Calculated properties

GFN1-xTB (tight binding) gives Zr2TiPtS8 [No. 10] (remark: doubtful: the gap is so narrow that the bands may be inverted) a harmonic average of the effective mass of holes over crystal directions of 1.436 m0.

DFT (r2SCAN) gives the (101) surface of Sc3PdGa2 [P4/mmm] (9.4 Å film) an average nearest-neighbour interatomic distance of 2.751 angstrom, a height difference between the highest and lowest nuclei in the film of 8.324 angstrom and a closest atom–atom distance of 2.592 angstrom.

DFT (r2SCAN) predicts that Ba3Ti2O6 [No. 139] has a density of states within about 0.4 eV of the Fermi energy of 0.406 states/eV per atom.

optB88-vdW gives a Cu dopant on a Mg site (Cu_Mg) (site 2 of 3) in Mg5Zn3O8 [No. 166] (20% Cu) a total spin moment per cell of 1 μB and a highest spin magnetic moment among all atomic sites of 0.560 μB.

DFT (r2SCAN) gives In2ZrTe3 [No. 12] a closest atom–atom distance of 2.932 angstrom.

r2SCAN+SOC gives RhAl8(101) surface [No. 139] (10.7 Å film) a work function Φ of 4.27 eV.

PBEsol+D3(BJ) gives the (10-11) surface of SrSn2Ge2 [P-3m1] (10.6 Å film) (remark: doubtful: it includes the strain energy of another functional's geometry) an E_surf of 0.78 J m-2.

r2SCAN+rVV10 predicts that a Ca dopant on a Hf site (Ca_Hf) in orthorhombic SrHfO3 [No. 62] (1 in 8) has a total spin moment per cell of 2 μB and a highest spin magnetic moment among all atomic sites of 0.218 μB.

PET-OMat-S (machine-learned potential) predicts that a Mn dopant on a vanadium site (Mn_V) (site 2 of 3) in ScV3Ru4 [No. 123] (1 in 12) has a substitution energy E_sub of -0.05 eV.

DFT (LDA) predicts that an Al dopant on a Cd site (Al_Cd) in CdHg2Zn2S5 [No. 160] (1 in 4) has a substitution energy E_sub of -0.78 eV.

r2SCAN+SOC gives YScSe2 [No. 164] a density of states within about 0.2 eV of the Fermi energy of 0.585 states/eV per atom and a mean carrier speed at the Fermi energy of 4.030 10⁵ m/s.

HISS predicts that a film, in (001) orientation, of YFe4Sn6 (about 9 Å thick (on the ordered crystal's own axes), with Si for the outermost Sn) has a density of states within about 0.2 eV of the Fermi energy of 0.312 states/eV per atom, an electron spin polarization in an energy window around EF of -1.10 % and a highest spin magnetic moment among all atomic sites of 2.762 μB.

hybrid DFT (HSE06) predicts that a Re dopant on a Nb site (Re_Nb) in cubic double perovskite Sr2AlNbO6 (1 in 4) (remark: doubtful: it includes the strain energy of another functional's geometry) has a substitution energy E_sub of 5.74 eV.

hybrid DFT (HSE06) gives Er substituting for La in hexagonal La2O3 [P-3m1] (1 in 18) (remark: doubtful) a calculated largest Eg near the Fermi energy of 5.305 eV. Experimentally, undoped La2O3 (P-3m1) has a band gap of 5.4 eV (single crystal, optical absorption edge).

hybrid DFT (HSE06) predicts that a neutral missing Mg atom (V_Mg) in MgRh3B [No. 38] (30-atom cell) has a density of states within about 0.4 eV of the Fermi energy of 0.544 states/eV per atom.

hybrid DFT (HSE06) predicts that Ba2Pb2Hf3ZrO12 [No. 115] has a calculated band gap Eg of 4.36 eV.

rVV10 predicts that V substituting for Ta in TaS2 [R-3m] (1 in 8) (remark: doubtful) has a substitution energy E_sub of 0.29 eV.

PBEsol+DMFT gives Sc5CoAg4(101) surface [No. 123] (9.6 Å film) a largest screened d-shell local moment in the paramagnetic phase of 0.263 μB, an instantaneous d-shell moment (maximum over sites) of 1.470 μB and a m*/m_band of 1.027.

DFT-PBEsol predicts that Mn substituting for Zn (12-fold site) in Ti3Zn3N [Fd-3m] (1 in 12) has an a of 11.30 angstrom, an average distance from the dopant site to its 12 nearest neighbors of 2.668 angstrom and a change in average atomic volume of -0.558 %.

hybrid DFT (HSE06) predicts that a Zn dopant on a Ni site (Zn_Ni) in ScNi2 [No. 227] (6.25% Zn) has a density of states within about 0.4 eV of the Fermi energy of 0.505 states/eV per atom.

DFT (r2SCAN) gives the (10-10) surface of Au5Sn [R32] (4.4 Å film) (remark: doubtful) a density of states within about 0.2 eV of the Fermi energy of 0.272 states/eV per atom.

DFT (r2SCAN) predicts that IrCo4Cu3Al8 [No. 25] has a density of states within about 0.4 eV of the Fermi energy of 0.282 states/eV per atom, an electron spin polarization in an energy window around EF of 9.07 % and a highest spin magnetic moment among all atomic sites of 1.014 μB.

MACE-MPA-0 (machine-learned potential) gives Cu3AgGa4O8 [R-3m] an elastic stiffness coefficient c44 of 25.28 GPa, a max. Γ phonon freq. (computed cell) of 616.1 cm^-1, a Poisson's ratio (Voigt–Reuss–Hill average) of 0.332, a longitudinal sound velocity vl (polycrystalline) of 5.614 km s⁻¹, a polycrystalline transverse sound velocity of 2.812 km s⁻¹ and a ΘD (elastic) of 413.0 K.

rMS-RPBEl gives a Mg dopant on a Ga site (Mg_Ga) (site 2 of 2) in Ga3AlSb4 [No. 23] (1 in 9) a density of states within about 0.4 eV of the Fermi energy of 0.385 states/eV per atom.